We ran r2SCAN on delta-NbNi3 (+1% uniaxial deformation along [010]) (remark: without LO-TO splitting) and found that its highest Γ-point phonon frequency is 265 cm⁻¹.
When TiPt2O6 (space group P-31m) is calculated with r2SCAN (remark: without LO-TO splitting), the highest Γ-point phonon frequency is 726 cm⁻¹.
When In2Ga2PSb3 (space group P3m1) is calculated with vdW-DF2 (remark: without LO-TO splitting), the highest Γ-point phonon frequency is 262 cm⁻¹.
When CaSc2HfO6 (space group R-3) is calculated with PBEsol (remark: without LO-TO splitting), the highest Γ-point phonon frequency is 633 cm⁻¹.
When SrAlGaSe4 (space group Ama2) is calculated with PBEsol (remark: without LO-TO splitting), the highest Γ-point phonon frequency is 386 cm⁻¹.
When BaAgZnIn (space group R3m) is calculated with r2SCAN (remark: without LO-TO splitting), the highest Γ-point phonon frequency is 156 cm⁻¹.
When ZrTi2Pt3Si3 (space group P3m1) (+2% biaxial strain in the (0001) plane) is calculated with PBEsol (remark: without LO-TO splitting), the highest Γ-point phonon frequency is 334 cm⁻¹.
When In2Ge2S7 (space group C2/m) is calculated with PBEsol (remark: without LO-TO splitting), the highest Γ-point phonon frequency is 445 cm⁻¹.
We ran PBEsol on Y2ScPt6Pd3 (space group C2/m) (-1.5% (010) biaxial strain) (remark: without LO-TO splitting) and found that its highest Γ-point phonon frequency is 241 cm⁻¹.
We ran PET-MAD-S 1.6 (machine-learned potential) on WVCSi (space group Pmm2) (remark: without LO-TO splitting) and found that its highest Γ-point phonon frequency is 682 cm⁻¹.
When Fe3Ge (space group Fm-3m) (+1% (110) biaxial strain) is calculated with MACE-MPA-0 (machine-learned potential) (remark: without LO-TO splitting), the highest Γ-point phonon frequency is 245 cm⁻¹.
When Mg2Hg2SSe3 (space group P3m1) (-3% (10-10) biaxial strain) is calculated with HISS (remark: without LO-TO splitting), the highest Γ-point phonon frequency is 367 cm⁻¹.
We ran SG4 on MgHg3S2Se2 (space group R3m) (remark: without LO-TO splitting) and found that its highest Γ-point phonon frequency is 299 cm⁻¹.
We ran PET-MAD-S 1.6 (machine-learned potential) on CaCd2PdPt (space group Cmcm) (remark: without LO-TO splitting) and found that its highest Γ-point phonon frequency is 207 cm⁻¹.
We ran r2SCAN on Mg2Cd3SSe4 (space group R3m) (-1.5% biaxial strain in the (0001) plane) (remark: without LO-TO splitting) and found that its highest Γ-point phonon frequency is 336 cm⁻¹.
As measured, AlN (F-43m) has a highest zone-centre phonon of 646 cm⁻¹ (film, infrared spectroscopic ellipsometry). We ran PBEsol on AlN (space group R3m) (+0.8% uniaxial strain along [0001]) (remark: without LO-TO splitting) and found that its highest Γ-point phonon frequency is 837 cm⁻¹.
We ran r2SCAN on Ti3NiN (space group Cmcm) (on the lattice of Zr3NiN) (remark: without LO-TO splitting) and found that its highest Γ-point phonon frequency is 390 cm⁻¹.
We ran HSE06+D3(BJ) on vanadium ditelluride (VTe2) (space group P-3m1) (+1.2% [1-100]/[0001] shear strain) (remark: without LO-TO splitting) and found that its highest Γ-point phonon frequency is 269 cm⁻¹.
When HfCrAg (space group P4/nmm) (fixed HfNbAg cell) is calculated with PBEsol (remark: without LO-TO splitting), the highest Γ-point phonon frequency is 260 cm⁻¹.
When NbPt2 (space group Immm) is calculated with PET-MAD-S 1.6 (machine-learned potential) (remark: without LO-TO splitting), the highest Γ-point phonon frequency is 190 cm⁻¹.
When Hf2ZrSSe5 (space group Cm) (-2% (001) biaxial strain) is calculated with r2SCAN+D3(BJ) (remark: without LO-TO splitting), the highest Γ-point phonon frequency is 306 cm⁻¹.
We ran r2SCAN on InAl5AsSb5 (space group P3m1) (at 1.5 GPa) (remark: without LO-TO splitting) and found that its highest Γ-point phonon frequency is 370 cm⁻¹.
When CuPtAg4 (space group C2/m) is calculated with HISS (remark: without LO-TO splitting), the highest Γ-point phonon frequency is 189 cm⁻¹.
We ran PBEsol on ScPd2AgGa2 (space group P-3m1) (remark: without LO-TO splitting) and found that its highest Γ-point phonon frequency is 239 cm⁻¹.